Calculated properties

Heusler Co2FeSi, +2.25% biaxial strain in the (001) plane; DFT-PBEsol; mean density of states in a window of roughly ±0.2 eV centred on EF: 1.160 states/eV per atom; mean Fermi velocity ⟨vF⟩: 2.192 10⁵ m/s; near-EF spin polarization: -67.01 %; largest atomic spin magnetic moment: 2.728 Bohr magnetons; E(ε) − E(0): 8.413 meV/atom; mean in-plane stress σ∥ (positive = tensile): 5.291 GPa; vs experiment: unstrained Co2FeSi (L2_1 full Heusler, Fm-3m): ordered moment = 2.6 μB (for Fe, 300 K, XMCD at L2)
ordered Nb0.5Ta0.5Mo2 [P3m1]; DFT-PBEsol; mean density of states in a window of roughly ±0.2 eV centred on EF: 0.487 states/eV per atom; Hill shear modulus: 103.1 GPa; Hill Young's modulus EH: 272.2 GPa; C11: 382.7 GPa; C12: 179.5 GPa; C13: 193.4 GPa
NaCdPO4 [I-4], +1.5% biaxial strain in the (100) plane; DFT (r2SCAN); minimum optical phonon frequency ω_min at the Γ point (imaginary modes negative): 103.1 cm-1; average high-frequency dielectric constant: 2.446; direction-averaged n(0): 1.564
Mo6RuCu [Pm-3]; MACE-MPA-0 (machine-learned potential); aggregate compressional wave velocity VP: 6.082 km s⁻¹; polycrystalline shear wave velocity: 2.851 km s⁻¹; elastic-constant Debye temperature TD: 386.6 K